DFT results

compound  space group  case  experimental value  method  result
tetragonal Bi2 Cl1 O4 Y1  P4/mmm  -  -  MACE-MPA-0 (machine-learned potential)  shear modulus (Hill average) 26.89 GPa; Young's modulus (Hill average) 71.19 GPa; elastic constant C11 161.8 GPa; elastic constant C12 84.89 GPa; elastic constant C13 31.99 GPa; elastic constant C33 67.99 GPa
monoclinic As1 Ga5 N1 P3  Cm  -  -  GFN1-xTB (tight binding)  shear modulus (Hill average) 37.95 GPa; Young's modulus (Hill average) 96.09 GPa
EuPtAlGa2  Imm2  -  -  MACE-MPA-0 (machine-learned potential)  shear modulus (Hill average) 31.74 GPa; Young's modulus (Hill average) 82.42 GPa
monoclinic Nb1 O8 Ta1 Y2  C2  -  -  SevenNet-l3i5 (machine-learned potential)  shear modulus (Hill average) 59.59 GPa; Young's modulus (Hill average) 156.3 GPa; Poisson's ratio (Hill average) 0.312; longitudinal speed of sound in a polycrystal 5.876 km/s; transverse speed of sound in a polycrystal 3.074 km/s; elastic Debye temperature 438.6 K
Pb2Si3Ge5  I-4m2  -  -  PET-MAD-S 1.6 (machine-learned potential)  shear modulus (Hill average) 31.55 GPa; Young's modulus (Hill average) 80.79 GPa; elastic constant C11 107.7 GPa; elastic constant C12 33.53 GPa; elastic constant C13 44.68 GPa; elastic constant C33 90.52 GPa
2H-SiGe  -  -  -  MACE-MPA-0 (machine-learned potential)  shear modulus (Hill average) 46.44 GPa; Young's modulus (Hill average) 116.0 GPa; energy relative to the Cm structure 14.87 meV/atom
TiNbRu2  P4/mmm  -  -  MACE-MPA-0 (machine-learned potential)  shear modulus (Hill average) 72.50 GPa; Young's modulus (Hill average) 196.1 GPa; elastic constant C11 363.6 GPa; elastic constant C12 119.2 GPa; elastic constant C13 175.3 GPa; elastic constant C33 326.4 GPa
orthorhombic B5 P4 Sb1  Imm2  -  -  GFN1-xTB (tight binding)  shear modulus (Hill average) 121.7 GPa; Young's modulus (Hill average) 288.5 GPa; Poisson's ratio (Hill average) 0.185; Vickers hardness (empirical estimate) 18.38 GPa; longitudinal speed of sound in a polycrystal 8.983 km/s; transverse speed of sound in a polycrystal 5.583 km/s
hexagonal As1 Ta1  P63/mmc  -  -  SevenNet-l3i5 (machine-learned potential)  shear modulus (Hill average) 77.48 GPa; Young's modulus (Hill average) 202.2 GPa; energy relative to the I41md structure 43.97 meV/atom; Poisson's ratio (Hill average) 0.305; longitudinal speed of sound in a polycrystal 4.779 km/s; transverse speed of sound in a polycrystal 2.530 km/s
cinnabar HgTe  -  -  HgTe (F-43m): shear modulus 14.6 GPa (290 K, Hill average from single-crystal stiffnesses), Young's modulus 39.4 GPa (290 K, Hill average from single-crystal stiffnesses)  GGA-PBE  shear modulus (Hill average) 8.61 GPa; Young's modulus (Hill average) 21.77 GPa; elastic constant C11 25.43 GPa; elastic constant C12 4.91 GPa; elastic constant C13 11.55 GPa
hexagonal Cd1 S3 Zn2  P63mc  -  -  Stillinger-Weber (force field)  shear modulus (Hill average) 34.36 GPa; Young's modulus (Hill average) 90.42 GPa; elastic constant C11 136.1 GPa; elastic constant C12 56.92 GPa; elastic constant C13 54.72 GPa; elastic constant C33 132.0 GPa
cubic perovskite MgTiO3  -  -  -  WC  shear modulus (Hill average) 91.60 GPa; Young's modulus (Hill average) 237.5 GPa; elastic constant C11 365.2 GPa; elastic constant C12 109.2 GPa; elastic constant C44 73.03 GPa
orthorhombic Ba1 Hf2 O6 Sr1  Amm2  -  -  MACE-MPA-0 (machine-learned potential)  shear modulus (Hill average) 70.19 GPa; Young's modulus (Hill average) 176.4 GPa; Poisson's ratio (Hill average) 0.257; longitudinal speed of sound in a polycrystal 5.254 km/s; transverse speed of sound in a polycrystal 3.006 km/s; elastic Debye temperature 407.8 K
monoclinic Cr1 P8 Ta1  C2  -  -  PET-OMat-S (machine-learned potential)  shear modulus (Hill average) 66.03 GPa; Young's modulus (Hill average) 166.2 GPa
hexagonal GaP  -  -  GaP (F-43m): shear modulus 55.3 GPa (isotropic average of measured elastic constants), Young's modulus 139 GPa (polycrystal, 298 K)  revPBE+D3(BJ)  shear modulus (Hill average) 49.37 GPa; Young's modulus (Hill average) 124.9 GPa; elastic constant C11 161.0 GPa; elastic constant C12 60.08 GPa; elastic constant C13 41.25 GPa
rhombohedral Al2 As1 P1  R3m  -  -  GFN1-xTB (tight binding)  shear modulus (Hill average) 33.57 GPa; Young's modulus (Hill average) 86.62 GPa; elastic constant C11 121.9 GPa; elastic constant C12 47.33 GPa; elastic constant C13 38.14 GPa; elastic constant C33 127.6 GPa
tetragonal C2 Nb1 Ta1  P4/mmm  -  -  MACE-MPA-0 (machine-learned potential)  shear modulus (Hill average) 199.2 GPa; Young's modulus (Hill average) 504.9 GPa; elastic constant C11 617.5 GPa; elastic constant C12 288.1 GPa; elastic constant C13 185.2 GPa; elastic constant C33 707.6 GPa
monoclinic Ge3 Ni4 Pt4 V5  Pm  -  -  MACE-MPA-0 (machine-learned potential)  shear modulus (Hill average) 44.61 GPa; Young's modulus (Hill average) 122.8 GPa; Poisson's ratio (Hill average) 0.376; longitudinal speed of sound in a polycrystal 4.448 km/s; transverse speed of sound in a polycrystal 1.981 km/s; elastic Debye temperature 278.9 K
orthorhombic N2 Ta1 V1  Imm2  -  -  PET-OMat-S (machine-learned potential)  shear modulus (Hill average) 228.2 GPa; Young's modulus (Hill average) 558.3 GPa; Poisson's ratio (Hill average) 0.223; longitudinal speed of sound in a polycrystal 7.646 km/s; transverse speed of sound in a polycrystal 4.566 km/s; elastic Debye temperature 701.7 K
zinc-blende GaN  F-43m  -  Knoop hardness 1830 kgf/mm² (zincblende); GaN (F-43m): Young's modulus 293 GPa (film, Berkovich nanoindentation); GaN (P63mc): shear modulus 120 GPa (isotropic average); GaN (wurtzite, P63mc): Poisson's ratio 0.23, longitudinal speed of sound 8 km/s  GFN1-xTB (tight binding)  shear modulus (Hill average) 54.39 GPa; Young's modulus (Hill average) 137.4 GPa; energy relative to the wurtzite structure -10.86 meV/atom; Poisson's ratio (Hill average) 0.264; Vickers hardness (empirical estimate) 8.212 GPa; longitudinal speed of sound in a polycrystal 5.610 km/s
PbSi7C8  P3m1  -  -  PET-MAD-S 1.6 (machine-learned potential)  shear modulus (Hill average) 144.9 GPa; Young's modulus (Hill average) 346.0 GPa; elastic constant C11 403.8 GPa; elastic constant C12 99.42 GPa; elastic constant C13 59.38 GPa; elastic constant C33 450.4 GPa
ZnO  F-43m  -  ZnO (P63mc): shear modulus 45.5 GPa (298 K, isotropic average from single-crystal elastic constants); ZnO (hexagonal, P63mc): Young's modulus 122 GPa (293 K, polycrystal average from single-crystal data)  GGA-PBE  shear modulus (Hill average) 40.01 GPa; Young's modulus (Hill average) 108.7 GPa; elastic constant C11 154.4 GPa; elastic constant C12 115.1 GPa; elastic constant C44 64.11 GPa
cubic As1 Ga1  F-43m  fixed GaP cell  unstrained As1 Ga1 (F-43m): shear modulus 48.7 GPa, Young's modulus 118 GPa, C11 118.8 GPa (single crystal, 300 K); unstrained As1 Ga1 (cubic, F-43m): C12 53.8 GPa (single crystal); unstrained As1 Ga1 (zinc blende, F-43m): C44 59.4 GPa (300 K)  GGA-PBE  shear modulus (Hill average) 44.49 GPa; Young's modulus (Hill average) 117.2 GPa; elastic constant C11 146.0 GPa; elastic constant C12 87.88 GPa; elastic constant C44 59.20 GPa
SnGe  R-3m  -  -  GFN1-xTB (tight binding)  shear modulus (Hill average) 16.20 GPa; Young's modulus (Hill average) 44.19 GPa; elastic constant C11 71.19 GPa; elastic constant C12 47.64 GPa; elastic constant C13 38.93 GPa; elastic constant C33 96.45 GPa